At the hybrid DFT (HSE06) level, a cubic SrPtIn(001) slab in P213, No. 198 (3.5 Å film) shows a density of states within about 0.2 eV of the Fermi level of 0.793 states/eV per atom.

According to DFT-PBEsol, the point defect Pt_Al (site 2 of 2) in D022 tantalum trialuminide (1 in 27) has a density of states within about 0.4 eV of the Fermi level of 0.278 states/eV per atom.

At the hybrid DFT (HSE06) level, the point defect Ge_As in monoclinic ordered ZnSiP1.5As0.5 in C2, No. 5 (1 in 4) (remark: doubtful: it includes the strain energy of another functional's geometry) shows a substitution energy of 1.72 eV.

According to hybrid DFT (HSE06), a neutral Ga-on-Al antisite (next to 7 Al and 5 Ga) in Ga5Al7 in C2/m (36-atom cell) has a density of states within about 0.4 eV of the Fermi level of 0.379 states/eV per atom.

At the DFT-PBEsol level, cubic TiRuCoGe in F-43m, No. 216 shows a density of states within about 0.4 eV of the Fermi level of 0.617 states/eV per atom, a spin polarisation near the Fermi level of 46.29 % and a largest spin moment on one atom of 0.823 μB.

According to DFT-PBEsol, tetragonal dysprosium oxide chloride in P4/nmm, No. 129 has a largest spin moment on one atom of 4.815 μB. When DyOCl (P4/nmm) is measured, the ordered moment is 10.1 μB (tetragonal PbFCl-type, for Dy, 3.5 K, powder neutron diffraction).

According to r2SCAN+SOC, triclinic Sn3Ge4 in P-1, No. 2 has a density of states within about 0.4 eV of the Fermi level of 0.052 states/eV per atom.

At the r2SCAN+SOC level, LaPd4In2 in I4/mmm shows a density of states within about 0.2 eV of the Fermi level of 0.438 states/eV per atom.